Simulation summary

Al5O12Sc3 (space group Ia-3d) (temperature: 300, grain: 20) was studied in Boltzmann equation in PBEsol, where its mean relative phonon linewidth at room temperature (BTE, PBEsol) equals 3.03 %.

Ga3AsTeSe2 (space group Cm) was studied in rev-vdW-DF2, where its formation energy from the elements equals -0.41 eV per atom.

Within HSE06, Pr2MoB2O9 (space group P-1) (remark: 4f levels left out) is found to have a calculated smallest valence-to-conduction band separation at the same k-point of 4.71 eV.

Within r²SCAN, an In3La(111) slab (space group Pm-3m) is found to have a workfunction of 3.62 eV.

Within r²SCAN, FeNi2O6Sb (space group R3) is found to have a calculated bandgap of 1.38 eV.

Within HSEsol, stannite CdCu2SiTe4 (space group I-42m) is found to have a magnetic moment per atom of 0.00 μB per atom.

Within Boltzmann equation in r2SCAN, zinc blende cobalt(II) oxide (remark: without scattering by spins) is found to have a κL anisotropy (max/min) at room temperature from the r²SCAN phonon BTE of 1.00, a lattice contribution to the thermal conductivity along the least conducting axis at room temperature, calculated by solving the BTE with the r²SCAN functional of 45.74 W m⁻¹ K⁻¹ and a Tr(κL)/3 (r2SCAN, T = 300 K) of 45.7 W m⁻¹ K⁻¹.

CdK2O4Sn (space group C2) was studied in r2SCAN+rVV10, where its magnetic moment per atom equals 0.00 μB per atom.

Within the Bethe-Salpeter equation (on r2SCAN's bands), γ-GeSe4Sr2 is found to have a Bethe-Salpeter binding energy Eb of the first singlet exciton of 0.212 eV and an offset above S1 of the lowest singlet exciton that is not optically dark of 0.000 meV.

Within r2SCAN, from the elastic constants, InN4PZn2 (space group Pmn2_1) is found to have a longitudinal sound velocity vl (polycrystalline average) of 7.06 km/s, a transverse elastic wave velocity vt of the polycrystalline material of 3.85 km/s and a Debye characteristic temperature from elastic data of 564 K.

Within r2SCAN+rVV10, a BaCuDyTe3(010) slab (space group Cmcm) is found to have a surface formation energy of 0.61 J m-2.

Mo5Nb6Ru (space group Immm) was studied in r²SCAN, where its ρ equals 9.53 g/cc, its formation energy with respect to competing phases equals -7 meV atom⁻¹, its E_coh equals 6.28 eV per atom and its electronic density of states at the Fermi level N(EF) equals 0.55 per eV per atom.

Within Boltzmann equation in r2SCAN, CdCu2S2Se2Si (space group C2) is found to have a κL anisotropy (max/min) at room temperature from the r²SCAN phonon BTE of 1.21, a lattice contribution to the thermal conductivity along the least conducting axis at room temperature, calculated by solving the BTE with the r²SCAN functional of 2.90 W m⁻¹ K⁻¹, a r2SCAN average phonon linewidth-to-frequency ratio at room temperature of 3.4 % and a directionally averaged lattice thermal conductivity κL at room temperature from the r2SCAN phonon BTE of 3.28 W m⁻¹ K⁻¹.

Within evGW0, In2Mg3S6 (space group R3) is found to have a calculated bandgap of 3.61 eV.

Within r²SCAN, Ruddlesden–Popper O7Sr3Ti2 is found to have a lattice thermal conductivity along the a axis at room temperature from the Boltzmann transport equation with r2SCAN of 5.69 W m⁻¹ K⁻¹, a phonon thermal conductivity along b at room temperature from r²SCAN Boltzmann transport calculations of 5.69 W m⁻¹ K⁻¹, a lattice thermal conductivity κL in the c direction at room temperature from the phonon BTE with the r2SCAN functional of 2.91 W m⁻¹ K⁻¹, a Λ50 at room temperature (phonon BTE, r2SCAN) of 3.2 nm, an average lattice thermal conductivity κL at room temperature without isotope scattering (Boltzmann transport equation, r2SCAN) of 4.77 W m⁻¹ K⁻¹ and a Γ_4ph/Γ_total of heat-carrying phonons at room temperature (r2SCAN, BTE) of 14.3 %.

AsLaP (space group P2_1/c) was studied in HSE06, where its calculated smallest valence-to-conduction band separation at the same k-point equals 1.36 eV.

As4BrLa5 (space group I4/m) was studied in r2SCAN+rVV10, where its shear elastic modulus equals 40 GPa and its tensile modulus equals 100 GPa.

Within r2SCAN+U, AsCrO6Sn (space group P4_2nm) is found to have a shear elastic modulus of 120 GPa and a tensile modulus of 306 GPa.

BiLiO6Si2 (space group C2/c) was studied in HSE06, where its calculated bandgap equals 5.12 eV.

InNTiZr (space group P-3m1) was studied in r²SCAN, where its formation energy from the elements equals -1.19 eV per atom.

Within r2SCAN+U, with HSE06's ε∞, O4V2Zn (space group I4_1/a) is found to have a highest optical phonon frequency for q → 0 including the nonanalytic term of 721 cm-1 and a maximum refractive index n over all polarization directions of 2.17.

tetraindium triselenide (space group Pnnm) was studied in AMSET without the carriers' screening of phonons (r2SCAN's bands fitted to HSE06's, with spin-orbit coupling), where its n-type carrier mobility at 600 K computed with AMSET equals 111 cm2/V·s, its AMSET-calculated power factor (PF) at 600 K, maximised over electron concentration equals 8.9 μW/(cm K²), its Seebeck coefficient calculated with AMSET at 600 K and an electron concentration of 10¹⁹ cm⁻³ equals -195 uV/K, its zT_max (n-type, 600 K, assumed κ_lat) equals 0.31, its second-best-axis μn at 600 K computed with AMSET equals 105 cm2/V·s and its Fröhlich scattering rate for electrons in the pristine material at 600 K equals 89.5 per ps.

Within r²SCAN, L-FMg2N is found to have a cell volume per atom of 10.9 A^3/atom. Experimentally, it has a volume of 11.00 Å³/atom (diffraction).

HgZn3Se4 (space group P-43m) was studied in HSE06 with spin-orbit coupling, where its calculated bandgap equals 1.52 eV.

Ba11C2N10 (space group P4_2nm) was studied in PBEsol, where its magnetic moment per atom equals 0.00 μB per atom.

Within r²SCAN, a Ta3W4(107) slab (space group I4/mmm) is found to have a workfunction of 4.84 eV.

Bi3SbTe6 (space group R-3m) was studied in perturbation theory (r2SCAN), where its high-frequency dielectric constant ε∞ used in the AMSET calculation equals 26.6.

Within r2SCAN, with independent particles, Ho5S7 (space group C2/m) is found to have an extinction coefficient k of the film at 365 nm of 0.25 and an optical constant n of the film at a wavelength of 365 nm of 2.99.

Within r²SCAN, chlormanganokalite (potassium hexachloromanganate(II)) (remark: without scattering by spins) is found to have a lattice thermal conductivity along the a axis at room temperature from the Boltzmann transport equation with r2SCAN of 0.56 W m⁻¹ K⁻¹, a phonon thermal conductivity along b at room temperature from r²SCAN Boltzmann transport calculations of 0.56 W m⁻¹ K⁻¹, a lattice thermal conductivity κL in the c direction at room temperature from the phonon BTE with the r2SCAN functional of 0.76 W m⁻¹ K⁻¹, an average lattice thermal conductivity κL at room temperature without isotope scattering (Boltzmann transport equation, r2SCAN) of 0.63 W m⁻¹ K⁻¹ and a LTC in the direction of easiest heat flow at room temperature from the phonon Boltzmann equation at the r2SCAN level of 0.76 W m⁻¹ K⁻¹.

Co3Ga2La (space group P6/mmm) was studied in r2SCAN+DMFT at 600 K with a fixed double counting (remark: with mostly assumed scattering), where its paramagnetic DMFT electronic thermal conductivity at 600 K equals 22.7 W m⁻¹ K⁻¹.

Within G0W0@r2SCAN, Zn2Si2AsP3 (space group C2) is found to have an n-type Fermi surface complexity factor Nv*K* from G0W0 of 2, a G₀W₀ conduction-band effective mass in the light-mass direction of 0.31 mₑ, a G0W0 electron effective mass along the heaviest direction of 0.48 mₑ, an assured Nv*K* for electrons from one-shot GW of 1.2 and an assured electron DOS mass mde from one-shot GW of 0.43 mₑ.

Ba3Zr2S7 (space group I4/mmm) was studied in r2SCAN+rVV10, where its ρ equals 4.26 g/cc, its formation energy with respect to competing phases equals 7 meV atom⁻¹ and its E_coh equals 5.55 eV per atom.